- ZrTaNbN (P21/m, No. 11), (2+2) SL: r²SCAN volume 15 Å³ per atom
- HfTiO (P2/c, No. 13), (2+2) SL: r²SCAN volume 14 Å³ per atom
- AlGaSSe2 (Pmm2, No. 25), (2+2) SL: PET-OMat-S (machine-learned potential) volume 28 Å³ per atom
- Sc2IrNi (Fm-3m): r²SCAN volume 16 Å³ per atom
- BaSrMgZnN (Pmm2, No. 25), (2+2) SL: GGA-PBEsol volume 25 Å³ per atom
- MgAs2 (I4122): SG4 volume 23 Å³ per atom
- Zr2ZnN (Cmcm, No. 63): GGA-PBEsol volume 15 Å³ per atom
- V2AlC MAX phase (P63/mmc, No. 194): PET-MAD-S 1.6 (machine-learned potential) volume 12 Å³ per atom
- TaRhAu (I4mm, No. 107): PET-OMAD-S (machine-learned potential) volume 16 Å³ per atom
- Na2ZnFeF6 (C2/m), 1 + 1 superlattice: MACE-MPA-0 (machine-learned potential) volume 13 Å³ per atom
- Ca4LaLuGe2N2 (P4/mmm, No. 123), (2+2) SL: SevenNet-0 (machine-learned potential) volume 22 Å³ per atom
- Sc2NAs (R-3m, No. 166): PET-OMat-S (machine-learned potential) volume 15 Å³ per atom
- Mg2C (Fm-3m, No. 225): r²SCAN volume 13 Å³ per atom
- HfTiS4 (P-6m2, No. 187), (1+1) SL: r2SCAN+D3(BJ) volume 21 Å³ per atom
- ZnSnSb2 (I-42d, No. 122): SevenNet-0 (machine-learned potential) volume 33 Å³ per atom
- BaCa2Zn2CdIn (R3m, No. 160), (1+1) SL: r²SCAN volume 30 Å³ per atom
- Ga4Se4TeS (Imm2, No. 44), (1+1) SL: GGA-PBEsol volume 28 Å³ per atom
- HfIrSi (Pnma, No. 62): GGA-PBEsol volume 15 Å³ per atom
- Ag2ScAlO4 (P2/m, No. 10), (3+3) SL: r²SCAN volume 12 Å³ per atom
- Al2AsP (P-3m1), 2 + 2 superlattice: PET-MAD-S 1.6 (machine-learned potential) volume 17 Å³ per atom
- MnB2 (P6/mmm): BEEF-vdW (remark: not the ground state) volume 8 Å³ per atom [experiment: volume 7.92 Å³/atom (diffraction)]
- Mg2PN3 (Cmc21, No. 36): PET-OMat-S (machine-learned potential) volume 11 Å³ per atom [experiment: volume 10.87 Å³/atom (diffraction)]
- TlAgSe (P4/nmm, No. 129): HSE volume 26 Å³ per atom [experiment: TlAgSe (Pnma): volume 25.11 Å³/atom (diffraction)]
- LaCuAuGaGe (P-4m2, No. 115), (2+2) SL: HSE volume 20 Å³ per atom
- Sc3BiSbTe (P2/c, No. 13), (2+2) SL: r²SCAN volume 26 Å³ per atom
- SrYO2Br (I4mm, No. 107): HSE volume 21 Å³ per atom
- BaSrSe4Te2 (P-4, No. 81), (1+1) SL: MACE-MPA-0 (machine-learned potential) volume 30 Å³ per atom
- Co4Al4GaGe (P-3m1, No. 164), (1+1) SL: r²SCAN volume 13 Å³ per atom
- AlTe (Fm-3m, No. 225): GGA-PBEsol volume 24 Å³ per atom
- SrMgPF (P4/nmm, No. 129): GGA-PBEsol volume 19 Å³ per atom
- In2Al2PNSb2 (P-4m2), 2 + 2 superlattice: PET-OMat-S (machine-learned potential) volume 24 Å³ per atom
- SrCuGaN (P4/nmm): HSE12s volume 17 Å³ per atom